First-principles data

Pd5InSn (R3m) by PET-MAD-S 1.6 (machine-learned potential) => heat of formation -0.39 eV per atom
antifluorite Sr2Si by r2SCAN meta-GGA => heat of formation -0.46 eV per atom [measured: Sr2Si (Pnma): formation enthalpy -119.1 kJ/mol (powder, 298 K, Knudsen effusion mass spectrometry and weight loss)]
YScGaN3 (Imm2) by optB88-vdW => heat of formation -1.34 eV per atom
CaHfAu10 (P6/mmm) by DFT (PBEsol) => heat of formation -0.16 eV per atom
Cd2Zn2S3Te (Pmmm) by r2SCAN meta-GGA => heat of formation -0.47 eV per atom
Y2SbTe2S (P-3m1) by MACE-MPA-0 (machine-learned potential) => heat of formation -1.04 eV per atom
WNbS2Se2 (P3m1) by DFT-LDA (remark: doubtful: it includes the strain energy of another functional's geometry) => heat of formation -0.92 eV per atom
In2GaSb2As (Imm2) by MACE-MPA-0 (machine-learned potential) => heat of formation -0.15 eV per atom